crystal, symmetry, case, experiment, theory, remark, result
Sr3Mg2Cu2As4, P-3m1, "Ca substituting for Mg, 1 in 8", -, r2SCAN0, -, computed largest spacing between adjacent energy levels near the Fermi level 1.868 eV; computed occupied-unoccupied gap 1.868 eV
chalcopyrite CuBSe2, -, "Sn_Cu defect, on 1 of 8 sublattice sites", -, DFT-HSE06, -, computed largest spacing between adjacent energy levels near the Fermi level 0.627 eV; computed occupied-unoccupied gap 0.000 eV
Cd3SeTe2, Cm, "neutral Cd vacancy (site 4 of 6), 36-atom cell", -, r2SCAN+rVV10, -, computed largest spacing between adjacent energy levels near the Fermi level 1.119 eV; computed occupied-unoccupied gap 0.000 eV
trirutile-type NiTa2O6, -, "vanadium replacing Ta, on 1 of 8 sublattice sites", -, DFT-HSE06, -, computed largest spacing between adjacent energy levels near the Fermi level 3.104 eV; computed occupied-unoccupied gap 3.104 eV; net spin magnetic moment per cell 8 Bohr magnetons; largest single-site spin moment (m_max) 1.733 Bohr magnetons
CsRhSe2, R3m, "neutral Cs vacancy, 28-atom cell", -, WC, -, computed largest spacing between adjacent energy levels near the Fermi level 0.856 eV; computed occupied-unoccupied gap 0.000 eV
strontium copper chromium sulfide (SrCuCrS3), P2_1/m, -, -, DFT-HSE06, -, computed largest spacing between adjacent energy levels near the Fermi level 1.354 eV; computed occupied-unoccupied gap 1.354 eV; largest single-site spin moment (m_max) 2.987 Bohr magnetons
Sr2CrTaO6, I4/m, "In substituting for Sr, 1 in 8", -, DFT-r2SCAN, not the ground state, computed largest spacing between adjacent energy levels near the Fermi level 0.975 eV
zinc manganese tin oxide (ZnMn2SnO6), R3, -, -, HISS, doubtful, computed largest spacing between adjacent energy levels near the Fermi level 1.662 eV
half-Heusler ZrPdGe, -, "Pt_Pd defect, on 1 of 16 sublattice sites", -, evGW0@r2SCAN, -, computed largest spacing between adjacent energy levels near the Fermi level 1.067 eV; computed occupied-unoccupied gap 1.067 eV
gadolinium tantalum oxide (GdTaO4), P2/c, "Ir_Ta defect, on 1 of 4 sublattice sites", -, DFT-r2SCAN, -, computed largest spacing between adjacent energy levels near the Fermi level 1.531 eV; computed occupied-unoccupied gap 0.149 eV
ordered KCaP0.5As0.5, P4mm, -, -, r2SCAN+D3(BJ)-ATM, -, computed largest spacing between adjacent energy levels near the Fermi level 2.045 eV; computed occupied-unoccupied gap 2.045 eV
ScAg3As2O8, C2/m, -, -, r2SCAN+rVV10, -, computed largest spacing between adjacent energy levels near the Fermi level 1.366 eV; computed occupied-unoccupied gap 1.366 eV
X1-Lu2SiO5, -, "H_O defect (site 2 of 5), on 1 of 20 sublattice sites", undoped Lu2SiO5 (C2/c): optical gap = 6.6 eV (8 K), DFT-r2SCAN, -, computed largest spacing between adjacent energy levels near the Fermi level 3.660 eV; computed occupied-unoccupied gap 1.126 eV
SrBiNO5, P1, "Sn_Bi defect, on 1 of 4 sublattice sites", -, DFT-HSE06, -, computed largest spacing between adjacent energy levels near the Fermi level 1.804 eV; computed occupied-unoccupied gap 1.804 eV; net spin magnetic moment per cell 1 Bohr magnetons; largest single-site spin moment (m_max) 0.145 Bohr magnetons
CdHg2SSe2, Cm, -, -, HISS, -, computed largest spacing between adjacent energy levels near the Fermi level 1.002 eV; computed occupied-unoccupied gap 1.002 eV
ordered RbAgSe0.5Te0.5, P-6m2, -, -, DFT-r2SCAN, -, computed largest spacing between adjacent energy levels near the Fermi level 0.260 eV; computed occupied-unoccupied gap 0.260 eV